Calculated properties

ScGa<sub>2</sub>AlN<sub>4</sub> (I-4) was studied in GGA-PBEsol, where its heat of formation equals -1.0 eV/atom.
Within r²SCAN+rVV10, Mg<sub>3</sub>Zn<sub>3</sub>Te<sub>5</sub>Se (Cm) is found to have a volume of 29 A^3/atom.
MoSi2-type Ti<sub>2</sub>Pd (I4/mmm) was studied in HSE, where its volume equals 16 A^3/atom. When it is measured, the volume is 16.00 Å³/atom (diffraction).
Within GGA-PBEsol, calcium molybdenum oxide (CaMoO<sub>4</sub>) (Cmcm) is found to have a calculated density of 3.825 g/cm³, a ⟨d<sub>NN</sub>⟩ of 1.862 Å, a unit-cell edge length a of 7.330 Å, a cell parameter along the b axis of 6.492 Å, a unit cell dimension c of 7.299 Å and an average distance from the Ca site to its 8 nearest neighbors of 2.493 Å. When CaMoO4 (scheelite, I41/a) is measured, the density is 4.256 g/cm³ (298 K, X-ray diffraction).
Within r²SCAN, Fe<sub>2</sub>BiSbO<sub>8</sub> (Immm) (under uniaxial strain of +0.8% in the [100] direction) is found to have a magnetic moment per atom of 0.0 μB per atom.
Li2LaS3 (P-3m1) was studied in HSE (remark: without LO-TO splitting), where its top zone-centre optical mode equals 271 cm^-1.
YGa<sub>2</sub>Ge<sub>2</sub> (P-3m1) was studied in r²SCAN, where its heat of formation equals -0.4 eV/atom.
Zn2SnO4 (Cmmm) was studied in GGA-PBEsol, where its heat of formation equals -1.6 eV/atom.
Ru<sub>2</sub>Si (Fm-3m) (at a pressure of 4 GPa) was studied in GGA-PBEsol, where its unit-cell edge length a equals 5.538 Å, its calculated density equals 9.003 g/cm³, its ⟨d<sub>NN</sub>⟩ equals 2.398 Å, its min. Si–1NN distance equals 2.398 Å, its longest Si–neighbour distance in the first coordination sphere equals 2.398 Å and its volume change equals -1.610 %. In the lab, Ru2Si (Pnma) at ambient pressure shows a density of 9.749 g/cm³ (X-ray).
CsGeSe<sub>3</sub> (P-1) was studied in PET-MAD-S 1.6+D3(BJ) (machine-learned potential) (remark: without LO-TO splitting), where its top zone-centre optical mode equals 308 cm^-1.
Ga<sub>4</sub>As<sub>3</sub>Sb (R3m) was studied in GGA-PBEsol, where its lowest q = 0 optical phonon frequency ν<sub>opt</sub> (minus sign if imaginary) equals 40.30 cm^-1.
RbK2LaI6 (R3, rhombohedral) was studied in MS0 (remark: doubtful), where its hole eff. mass (directional harmonic avg.) equals 7.170 m0.
Within N12, EuVNiAs<sub>2</sub> (I-4m2) is found to have a magnetic moment per atom of 1.6 μB per atom.
Au6Sb3Te2Se (Cm) was studied in N12, where its density of states N(E) averaged over approximately E<sub>F</sub> ± 0.4 eV equals 0.423 states/eV per atom.
NiGaGe (P4/nmm) was studied in GGA-PBEsol, where its elastic stiffness constant C<sub>33</sub> equals 261.0 GPa, its elastic stiffness constant C<sub>44</sub> equals 63.58 GPa, its direction-averaged ω<sub>p</sub> equals 5.565 eV, its basal-plane Drude plasma energy ħω_p equals 5.845 eV, its ħω_p,c equals 4.956 eV and its (ρλ)_avg over directions equals 11.15 10⁻¹⁶ Ω m².
Within HSE, ZrAuGa (P6<sub>3</sub>mc) is found to have a density of states N(E) averaged over approximately E<sub>F</sub> ± 0.2 eV of 0.205 states/eV per atom.